Simulation summary

Calculations on GaIn3P4 (thickness 1.4 µm, doping 3e16 cm⁻³) with VASP (PBE) yield a breakdown voltage of 42.5 V, a log10 of the tunnelling current at breakdown of 0.669 A/cm² and an electrons' drift velocity at breakdown of 0.576 10⁷ cm/s.
With r²SCAN+rVV10, we obtain for CaThSi3 (calcium thorium silicide) in Cmcm a density of 5.54 g/cm³, an energy above competing phases of 14 meV/atom, a cohesive energy of 5.23 eV/atom and a states at Fermi level of 0.38 per eV per atom.
With HSE06+D3, we obtain for matlockite (PbClF) in P4/nmm a volume of 20 Å³ per atom. Experimentally, it has a volume of 20.31 Å³/atom (diffraction).
Calculations on the (001) face of TmRuSi (thulium ruthenium silicide) in P4/nmm with RPBE yield an adsorption energy of N by RPBE of -1.12 eV.
Calculations on rock-salt CaS in Fm-3m with Slack's formula on r²SCAN's elastic constants yield a lattice thermal conductivity at 300 K by Slack's formula of 40.5 W/(m K).
With r²SCAN, harmonic, we obtain for ZrAs2O7 in C2/c a lowest optical phonon at Γ (negative if imaginary) by r2SCAN of 21 cm⁻¹, a highest phonon at Γ without the LO shift by r2SCAN of 986 cm⁻¹, a lowest phonon among the waves that double the cell (negative if imaginary) by r2SCAN of -21 cm⁻¹, a most imaginary phonon (negative, or 0 if there is none) by r2SCAN of -21 cm⁻¹ and a top of the phonon spectrum by r2SCAN of 1033 cm⁻¹.
Calculations on CuTaO3 (copper tantalum oxide) in R-3c with r²SCAN+rVV10 yield an energy of formation of -2.3 eV per atom.
Calculations on zinc-doped AlAs containing 40 mol% AlSb, with a dopant concentration of 10^19.1 cm⁻³, after growth in 10^−3 bar of hydrogen at 520 °C and anion share 0.5 followed by annealing at 350 °C with VASP (PBEsol) yield a log10 of the holes per cm³ of 19.10, an acceptor level of 0.0529 eV and a supersaturation of -0.0942 eV.
Calculations on Cu2ZnHfTe4 (copper zinc hafnium telluride) in P-42m with r²SCAN+rVV10 yield a net moment of 0.0 μB per atom.
With r2SCAN, we obtain for YVSi (yttrium vanadium silicide) in P4/nmm an energy of formation of -0.6 eV per atom.
Calculations on Ca5Y2Se8 (calcium yttrium selenide) in Immm (ion: Ca, by: vacancy) with the learned potential PET-MAD (on structures that it relaxed and DFT didn't) yield a migration barrier for Ca by vacancies, by a learned potential of 1.44 eV and a migration barrier for Ca by vacancies in all three directions, by a learned potential of 1.44 eV.
With r2SCAN, we obtain for Bi2ScO4Br in P4/mmm a density of 7.64 g/cm³, an energy above competing phases of 32 meV/atom and a cohesive energy of 4.71 eV/atom.
Calculations on Ca3Pb in Pm-3m with PBE yield a net moment of 0.0 μB per atom.
Calculations on GeHMe(NMe2)2, 100 °C with B3LYP-D3(BJ) energies with OrbMol vibrations in transition-state theory and a hole-coating simulation yield a log10 of the slower surface's coated share of -9.62.
Calculations on EuPb2As2 (europium lead arsenide) in P-3m1 with PBE yield a net moment of 1.4 μB per atom.
With the learned potential PET-OMATPES, at its own relaxed structure and not DFT's, we obtain for VCu6Sb in P4/mmm a volume in a learned potential, at its own relaxed structure of 13.00 Å³ per atom, a formation energy in a learned potential, at its own relaxed structures of 0.029 eV per atom and an energy above rivals in a learned potential, at its own relaxed structures of 82 meV per atom.